Simulation summary

| Crystal | Symmetry | System | Method | Remark | Result | measured |
|---|---|---|---|---|---|---|
| rhombohedral LaPdAuZn | #160 | - | SevenNet-l3i5 (machine-learned potential) | - | bulk modulus B_0 82 GPa | - |
| orthorhombic ScZnGaAl | #47 | - | GGA-PBEsol | - | density of states within about 0.2 eV of the Fermi energy 0.302 states/eV per atom; average electron speed at the Fermi level 7.552 10⁵ m/s; Hill-averaged shear modulus G_H 68.95 GPa; Hill-averaged Young's modulus 165.2 GPa; ħω_p (directional average) 5.508 eV; directionally averaged resistivity–mean free path product 13.69 10⁻¹⁶ Ω m² | - |
| Ca2Pt5AuAl4 | Cmmm | +0.75% uniaxial strain along [001] | GGA-PBEsol | - | atomic volume 17.7 Å³ per atom | - |
| TaNb2W3 | P2/m | - | HSE | - | calculated energy gap 0.00 eV | - |
| Pb2Ge3 | R3m | - | r²SCAN | - | atomic volume 30.1 Å³ per atom | - |
| trigonal CoPdAu2In | #156 | - | GGA-PBEsol | not the ground state | elastic stiffness constant C13 94.70 GPa; elastic stiffness constant C33 230.5 GPa; elastic stiffness constant C44 29.83 GPa; maximum site-projected spin moment 1.853 Bohr magnetons; VRH Poisson's ratio 0.433; polycrystalline longitudinal sound velocity 3.527 km/s | - |
| monoclinic BaP3 | #14 | - | r²SCAN | - | atomic volume 25.4 Å³ per atom | - |
| BaMgAsH | P3m1 | - | mBEEF | - | electron band mass 0.43 m0 | - |
| tetragonal TiMoCu2Ge4 | #99 | - | PET-OMat-S (machine-learned potential) | - | atomic volume 15.0 Å³ per atom | - |
| orthorhombic CaVO3 | #63 | - | PET-OMat-S (machine-learned potential) | without LO-TO splitting | highest optical phonon frequency at Γ 900 1/cm | - |
| Y2AlInI8 | P-1 | - | r²SCAN+rVV10 | - | calculated density 4.463 g/cm^3; nearest-neighbor distance averaged over all atoms 3.056 Å; unit-cell parameter a 8.101 Å; unit-cell parameter b 8.390 Å; unit-cell parameter c 8.842 Å; mean bond length at the Al site for 6-fold coordination 3.283 Å | - |
| Sn3Ge3Si2 | P3m1 | - | DFT-LDA | - | elastic Debye temperature θ_D 317.9 K | - |
| monoclinic Al2In | #12 | - | GGA-PBEsol | without LO-TO splitting | highest optical phonon frequency at Γ 267 1/cm | - |
| HfNbC2 | R3m | - | TM | - | density of states within about 0.2 eV of the Fermi energy 0.511 states/eV per atom; average electron speed at the Fermi level 3.036 10⁵ m/s | - |
| tetragonal Mg2ScPd3 | #123 | -1.5% uniaxial strain along [110] | HSE | doubtful | strain-induced change in total energy 2.064 meV per atom | - |
| tetragonal Cd4SSeTe2 | #111 | +2.25% shear strain between [001] and [100] | PBE0 | - | calculated energy gap 1.83 eV | - |
| Hf2MoVN2 | Pm | - | GGA-PBEsol | - | density of states within about 0.2 eV of the Fermi energy 0.583 states/eV per atom; Hill-averaged shear modulus G_H 122.8 GPa; Hill-averaged Young's modulus 314.7 GPa; ħω_p (directional average) 3.433 eV; directionally averaged resistivity–mean free path product 14.95 10⁻¹⁶ Ω m²; VRH Poisson's ratio 0.282 | - |
| SrCa2P2 | P-3m1 | - | DFT-LDA | - | calculated energy gap 1.47 eV | - |
| SnHg3S4 | P-43m | - | DFT-LDA | - | atomic volume 26.8 Å³ per atom | - |
| Ti | Im-3m | - | vdW-DF3-opt1 | - | atomic volume 16.5 Å³ per atom | volume = 17.68 Å³/atom (298 K, diffraction) |
| rhombohedral AuLaO2 | #166 | - | HSE | without LO-TO splitting | highest optical phonon frequency at Γ 641 1/cm | - |
| LaIrCu | P-6m2 | - | PET-OMat-S (machine-learned potential) | - | atomic volume 21.2 Å³ per atom | - |
| BaCa2Pb3S6 | C2/m | - | r²SCAN+SOC | - | ΔH_f -1.48 eV/atom | - |
| orthorhombic BaPb2F6 | #71 | at 10 GPa | HSE | - | calculated smallest valence-to-conduction band gap at the same k-point 6.208 eV | - |